DFT results

Calculations on the (100) surface of tetragonal cerium oxide CeO2 (I4_1/amd) (t_film = 6.4 Å) with DFT (LDA) yield a surface energy per unit area of 0.84 J/m2. Measurements on CeO2 (Fm-3m) find a mean surface energy of 1.16 J/m² (surface enthalpy, anhydrous surface, averaged over facets, calorimetry on nanoparticles). With BLYP+D3, we obtain for Mg3ZnO4 (Cmmm) (remark: doubtful) a direction-averaged hole mass mh (harmonic mean) of 1.596 mₑ. With DFT (PBEsol), we obtain for neutral antisite Mo on the Se sublattice in a sheet of MoSeTe (36 atoms per supercell, pure elements as reference) a defect formation enthalpy ΔHf of 5.46 eV. With DFT (r2SCAN), we obtain for the (111) surface of cuprite-type Ag2O (Pn-3m) (t_film = 10.7 Å) a theoretical band gap of 0.58 eV. In the lab, bulk Ag2O (Pn-3m) shows a band gap of 1.2 eV. Calculations on the (010) surface of monoclinic SiGe2N4 (P2_1/m) (t_film = 6.0 Å) with optB88-vdW (remark: doubtful: it includes the strain energy of another functional's geometry) yield a surface energy per unit area of 2.34 J/m2. Calculations on monoclinic tungsten iridium oxide WIrO4 (P2_1/c) with DFT (PBE) yield a ΔEf of -1.32 eV/atom. Calculations on the (001) surface of monoclinic ordered Ge0.5Si0.5O2 (P2_1/c) (t_film = 4.7 Å) with DFT (PBE) yield an ionization potential (IP) of 8.07 eV. Calculations on the (010) surface of CdSb-type ZnSb (t_film = 3.8 Å) with WC yield an EA of 3.52 eV. Calculations on a substitutional Ge impurity at the Si site in orthorhombic Mo5B2Si (Fmmm) (1 out of 4) with DFT (PBE) (remark: doubtful: it includes the strain energy of another functional's geometry) yield an energy of substitution of 0.95 eV. Calculations on the (11-20) surface of WC-type NbN (t_film = 8.8 Å) with DFT (PBEsol) yield a mean nearest-neighbour (NN) spacing of 2.142 Å, a geometric slab thickness excluding atomic radii of 7.153 Å and a separation of the closest pair of atoms of 2.043 Å. Calculations on a 2D sheet of zirconium tin telluride ZrSnTe4 with r2SCAN+D3(BJ) yield a density of electronic states g(E) within roughly 0.4 eV on either side of the Fermi level of 0.359 states/eV per atom. Calculations on ZnSiN2 (P3m1) with DFT (PBE) yield a direction-averaged hole mass mh (harmonic mean) of 0.674 mₑ. Calculations on VW2Si6 (Fmmm) with SevenNet-0 (machine-learned potential) yield a wavenumber of the lowest-lying optical phonon at the Brillouin zone centre (negative if imaginary) of 81.45 cm^-1. With DFT (PBE), we obtain for the (0001) surface of hexagonal Co-Ir compound Co3Ir (P6_3/mmc) (t_film = 4.1 Å) a vacuum work function of 5.10 eV. With GFN1-xTB (tight binding), we obtain for a neutral Ag vacancy defect in rock-salt AgCl (supercell size: 32 atoms) a theoretical max. energy gap near EF of 1.927 eV and a theoretical energy of the lowest unoccupied state relative to the highest occupied state of 0.000 eV. Experiment gives undoped AgCl (Fm-3m) a band gap of 3.0 eV. With HSE06@PBE, we obtain for monoclinic gallium aluminum sulfide GaAlS3 (C2/m) a theoretical minimum direct energy gap of 2.640 eV.